Sc3RhGa2 (P4/mmm) / LDA / electronic density of states near the Fermi level (within about 0.2 eV) 0.496 states/eV per atom
MgHfNi2 (Immm) / PET-OMat-S (machine-learned potential) / volume 14.9 Å^3/atom
BaC2 (C2/m) / r²SCAN / volume 23.4 Å^3/atom
BaAg2GeS4 (I222) / PET-OMat-S (machine-learned potential) / formation energy per atom -0.79 eV/atom
MnFe2Zn4 (R-3m) / r²SCAN / magnetization M 1.16 μB/atom
MnCo2Al (Fm-3m), -1.2% (111) biaxial strain / r²SCAN (remark: without LO-TO splitting) / highest-frequency Γ mode without LO–TO splitting 374 1/cm
BaLa2Se4 (Fd-3m) / MN15 / computed smallest direct gap 4.403 eV
SrSiNb2O8 (C2/m) / SevenNet-0 (machine-learned potential) / G_Hill 29.09 GPa / Hill Young's modulus E_H 74.84 GPa / Voigt-Reuss-Hill Poisson ratio ν_VRH 0.286 / polycrystalline P-wave velocity 4.979 km s⁻¹ / polycrystalline transverse sound velocity 2.725 km s⁻¹ / Debye temperature from elastic constants 365.4 K
MgCrO4 (Cmcm) / r²SCAN / G_Hill 48.08 GPa / Hill Young's modulus E_H 118.3 GPa / Voigt-Reuss-Hill Poisson ratio ν_VRH 0.230 / polycrystalline P-wave velocity 6.528 km s⁻¹ / polycrystalline transverse sound velocity 3.865 km s⁻¹
Ni3Co2Cu (P-3m1) / MS1 / computed E_gap 0.00 eV
Li2H4O2BrI (Pmm2), uniaxial [001] strain of +1%, laterally clamped / DD-RSH-CAM / computed smallest direct gap 6.431 eV
ThCr2Si2-type BaZn2P2 / MACE-MPA-0 (machine-learned potential) / volume 22.2 Å^3/atom [expt.: volume 21.37 Å³/atom (diffraction)]
BaGeO3 (R-3) / r²SCAN / wavenumber of the lowest-lying optical phonon at the Brillouin zone centre (negative if imaginary) 95.82 1/cm / average ε_∞ 3.851 / n_avg (long-wavelength limit, mean over directions) 1.962 / refractive index difference n_e − n_o -0.051 [expt.: BaGeO3 (hexagonal): refractive index 1.678 (at 589 nm, least principal value)]
ZrTaRu2 (P4/mmm) / r²SCAN / bulk resistivity × MFP, basal plane 13.41 10⁻¹⁶ Ω m² / bulk resistivity × MFP, c direction 6.124 10⁻¹⁶ Ω m²
HfZrRu2Bi2 (P-4m2) / WC / electronic density of states near the Fermi level (within about 0.2 eV) 1.301 states/eV per atom
Ru2CuAl (Fm-3m) / GGA-PBEsol / volume 12.8 Å^3/atom